Simulation summary

DFT (r2SCAN) predicts that NbCu (space group P4/mmm) has an elastic Debye temperature of 340.0 K.
PET-MAD-S 1.6 (machine-learned potential) gives Sr₄N₂HCl (space group R3̄m) an elastic constant C44 of 32.61 GPa, a Poisson's ratio (Hill average) of 0.191, a longitudinal speed of sound in a polycrystal of 4.835 km/s, a transverse speed of sound in a polycrystal of 2.987 km/s and an elastic Debye temperature of 352.7 K.
PET-MAD-S 1.6 (machine-learned potential) predicts that SrSe₂ (space group C2/c) has a volume of 29.5 Å³/atom.
hybrid DFT (HSE06) predicts that BaSr₃Mg₂As₄ (space group Cm) (uniaxial [001] strain of -0.75%) has a calculated band gap of 1.72 eV.
DSH gives RbNaAsH (space group P3m1) (lattice parameters set to CsNaAsH values) a calculated smallest direct gap of 1.872 eV.
DFT (r2SCAN) gives Be₂Hg₂STe₃ (space group Pmm2) a mean electron mass of 0.10 m_e.
DFT (r2SCAN) predicts that Ra₂YMoO₆ (space group Fm3̄m) (biaxial ε∥ = +0.75%, (001) plane) has a volume of 15.4 Å³/atom.
DFT (r2SCAN) gives corundum-type gallium oxide (remark: without LO-TO splitting) a top optical phonon of 699 cm-1. Experiment gives Ga2O3 (corundum, R-3c) a highest zone-centre phonon of 686.7 cm⁻¹ (film, Raman scattering).